- YScAlN3 [P3m1, no. 156]: r²SCAN me* 0.31 m_e
- rutile SnO2 [P42/mnm]: DFT-LDA hole effective mass (harmonic mean over directions) 1.445 m_e
- cubic TaC: GGA-PBE V/N 11.2 Å³/atom; vs observed: volume = 11.04 Å³/atom (diffraction)
- CsCl-type MgY: r²SCAN resistivity ρ at 300 K 31.5 μΩ cm
- rock-salt ScAs [Fm-3m, no. 225], at p = 4 GPa: GGA-PBEsol V/N 19.0 Å³/atom; vs observed: ScAs (Fm-3m) at ambient pressure: volume = 20.39 Å³/atom (diffraction)
- Ag3Rh [P-6m2, no. 187]: r²SCAN (remark: doubtful) near-EF spin polarization -39.75 %, largest local spin magnetic moment μ_spin 0.449 μ_B
- NaLi2Bi [Fm-3m, no. 225], with the lattice vectors of NaLi2Sb: GGA-PBEsol avg. NN distance rNN 2.933 Å, ⟨dNN⟩ (Bi site, 8-fold coordination) 2.933 Å
- LiBeSb [P4/nmm, no. 129]: PET-OMAD-S (machine-learned potential) formation energy from the elements -0.25 eV atom⁻¹
- half-Heusler ScNiBi [F-43m]: PET-OMAD-S (machine-learned potential) ν (Hill average) 0.243, aggregate compressional wave velocity VP 4.377 km s⁻¹, transverse elastic wave velocity in the polycrystal 2.550 km s⁻¹, Debye temperature from elastic constants 312.8 K
- Y2ScInN4 [P4mm, no. 99]: GGA-PBEsol elastic tensor component C13 113.7 GPa, elastic tensor component C33 301.1 GPa, elastic tensor component C44 62.30 GPa, ν (Hill average) 0.283, aggregate compressional wave velocity VP 6.892 km s⁻¹, transverse elastic wave velocity in the polycrystal 3.789 km s⁻¹
- Cu3Rh [Pm-3m]: WC (remark: doubtful: it includes the strain energy of another functional's geometry) alloy formation energy referenced to the Fm-3m phases of rhodium and copper 59.11 meV per atom
- Si3HfCN3 [P4mm, no. 99]: SevenNet-0 (machine-learned potential) V/N 9.5 Å³/atom